Computed values

Within HSE, Ba₂Se₅Sr₂Te₃Ti₂ (P1) (remark: doubtful: the cell and its end members may not have kept one structure) is found to have an energy of mixing from BaSrTiSe4 and BaSrTiTe4 in the P21/m structure of 12.33 meV/atom.
LaNi₄Pd (Cmmm) was studied in MACE-MPA-0 (machine-learned potential), where its lowest optical phonon at the zone centre (negative if imaginary) equals 72.63 cm⁻¹.
Within LDA+U, Al₂O₆TiZn (R3) is found to have a mean electronic relative permittivity of 4.451, a long-wavelength refractive index (mean over directions) of 2.110 and a birefringence (extraordinary less ordinary index) of -0.090.
Ga4PSb3 (Cm) was studied in GGA-PBEsol, where its lowest optical phonon at the zone centre (negative if imaginary) equals 36.78 cm⁻¹.
Within GGA-PBEsol, AlB2N3 (P3m1) (remark: without LO-TO splitting) is found to have a highest zone-center phonon frequency of 1160 cm-1.
Within PET-OMat-S (machine-learned potential), BeCd2Hg2Te5 (P1) is found to have a bulk modulus of 37 GPa.
FHLa₂SeTe (Imm2) was studied in HSE, where its formation energy equals -2.34 eV/atom.
InSTl (Cmcm) ((001) biaxial strain, ε∥ = -2.4%, ε⊥ = 0) was studied in r²SCAN, where its density of states within about 0.2 eV of the Fermi level equals 0.186 states/eV per atom, its energy relative to the unstrained cell equals 8.317 meV/atom and its mean in-plane stress, positive in tension equals -2.033 GPa.
Within r²SCAN, Co₃Ta (Pmmn) (remark: without LO-TO splitting) is found to have a highest zone-center phonon frequency of 267 cm-1.
Within r²SCAN, Li2Al2SeTe3 (C2) is found to have a mean electron effective mass of 0.37 m_e.
Al₄CoPt₃ (R3) (P = 6 GPa) was studied in EAM (force field), where its lowest optical phonon at the zone centre (negative if imaginary) equals 58.70 cm⁻¹.
Within r²SCAN, kotulskite (PdTe) (P6₃/mmc) (uniaxial [11̄00] strain of +1.2%) is found to have a volume of 21.8 Å³/atom. Measurements on unstrained PdTe (P63/mmc) find a volume of 21.17 Å³/atom (diffraction).